Simulation summary

## Ta2NaKO6 in Fm-3m, no. 225, (001) plane strained biaxially by -4.5%, remaining dimensions unchanged
HSE06+BSE results
binding energy of the lowest Q = 0 exciton: 0.457 eV
n(589 nm) with excitonic effects: 2.266

## Al2InFe3 in P4/mmm, no. 123
r²SCAN results
remark: doubtful
arithmetic mean of the Voigt and Reuss shear moduli: 79.44 GPa
E_Hill: 197.4 GPa
stiffness matrix element C11: 246.9 GPa
stiffness matrix element C12: 75.40 GPa
stiffness matrix element C13: 79.49 GPa
stiffness matrix element C33: 193.8 GPa

## kesterite-type CZGeS, biaxially strained by +1.5% in the (110) plane
PBE0-1/3 results
calculated bandgap: 3.3 eV
experiment: unstrained Cu2ZnGeS4 (I-4): band gap 2.25 eV (single crystal, spectroscopic ellipsometry at room temperature)

## hcp elemental rhodium, at a pressure of 8 GPa
MN15-L results
DOS near E_F (about ±0.2 eV): 1.573 states/eV per atom

## PbV3 in Cmcm, no. 63
LDA results
DOS near E_F (about ±0.2 eV): 1.043 states/eV per atom

## LiHfRhGe in F-43m
revPBE0 results
calculated bandgap: 2.7 eV

## AuNi3Fe2 in P4/mmm, no. 123
SevenNet-l3i5 (machine-learned potential) results
bulk modulus: 191 GPa

## Ga2MgSiP4 in I-42m, no. 121
PET-OMat-S+D3(BJ) (machine-learned potential) results
isotropic average of the lattice thermal conductivity tensor at 300 K: 24.66 W/mK
lattice thermal conductivity perpendicular to the c axis at 300 K: 26.12 W/mK
κ_L,c(300 K): 21.73 W/mK
mean κ_lat of the monoisotopic crystal at T = 300 K: 25.19 W/mK

## AlAu2 in C2/m, no. 12
optB88-vdW results
DOS near E_F (about ±0.2 eV): 0.250 states/eV per atom

## AgZn5Si in P4/mmm, no. 123
optB88-vdW results
formation energy per atom: 0.1 eV per atom

## NbPt2 in Immm, -1.6% biaxial strain in the (001) plane
r²SCAN results
lattice parameter a: 2.762 Å
lattice constant b: 3.907 Å
cell parameter along the c axis: 8.637 Å
mass per unit volume: 17.21 g/cc
avg. NN distance r_NN: 2.762 Å
d_min(Nb–first shell): 2.762 Å
experiment: NbPt2 (Immm): a = 2.801, b = 3.951, c = 8.459 Å (diffraction, on the paper's own axes)

## Ga4PbCa3O10 in P1, no. 1
r²SCAN results
isotropic aggregate V_S: 3.280 km s⁻¹
elastic Debye temperature θ_D: 470.8 K

## Hf3VP4 in P3m1
PBEsol results
remark: without LO-TO splitting
highest phonon wavenumber at q = 0 (without LO–TO splitting): 411 cm^-1

## SnY2Se4 in C2/m, no. 12
PBEsol results
formation energy per atom: -1.4 eV per atom

## Ni3W in Pm-3n, no. 223
EAM (force field) results
lowest ω_opt(Γ) (< 0 if imaginary): 63.76 cm^-1

## magnesium titanium trioxide in Cmc21, no. 36
r²SCAN results
remark: doubtful: two programs disagree under PBEsol
static relative permittivity: 149
experiment: MgTiO3 (R-3): static permittivity 16 (microwave circulator material)

## Sr2IrSnN2 in Pmmm
HSE06 results
DOS near E_F (about ±0.2 eV): 0.228 states/eV per atom

## Cu2AgPS4 in Pmn21, no. 31, biaxially strained by +1.6% in the (001) plane
PBEsol results
lowest ω_opt(Γ) (< 0 if imaginary): 38.92 cm^-1

## KNS3 in R3m
SOGGA results
atomic volume: 22 Å³ per atom

## RhK2O2F in P-3m1, no. 164
HSE06 results
calculated bandgap: 3.2 eV

## Mo3RuC2N2 in P-3m1, no. 164
HSE06 results
calculated bandgap: 0.0 eV

## HfCdN2 in I41/amd, no. 141
HSE06 results
calculated minimum direct band gap: 2.725 eV
hole effective mass (harmonic mean over directions): 0.561 m₀

## Sr2AuAl7 in P-4m2
PBEsol results
remark: without LO-TO splitting
highest phonon wavenumber at q = 0 (without LO–TO splitting): 371 cm^-1

## Cd4SSe2Te in Pmm2, no. 25
Stillinger-Weber (force field) results
atomic volume: 28 Å³ per atom

## LaYLuAlO6 in R3
r²SCAN results
static relative permittivity: 23

## GaIn3P4 in P3m1, no. 156
r²SCAN results
lowest ω_opt(Γ) (< 0 if imaginary): 47.17 cm^-1

## AlScN2 in P-4m2, no. 115, (001) plane strained biaxially by +2%, remaining dimensions unchanged
HSE06 results
calculated minimum direct band gap: 4.143 eV

## AlLaLi2O4 in I-42m, no. 121
optB88-vdW results
lowest ω_opt(Γ) (< 0 if imaginary): 181.8 cm^-1

## Ti3S2Se4 in P-3m1
optB86b-vdW results
atomic volume: 20 Å³ per atom

## K2RbH2F in I4/mmm, no. 139
LDA results
remark: doubtful: it includes the strain energy of another functional's geometry
formation energy per atom: -1.2 eV per atom

## Al5CoLa in P4/mmm, no. 123
PET-OMat-S (machine-learned potential) results
remark: without LO-TO splitting
highest phonon wavenumber at q = 0 (without LO–TO splitting): 365 cm^-1

## InAg4Y3O8 in R-3m, no. 166
PBEsol results
arithmetic mean of the Voigt and Reuss shear moduli: 29.65 GPa
E_Hill: 82.05 GPa
polycrystalline Poisson's ratio ν (Hill average): 0.384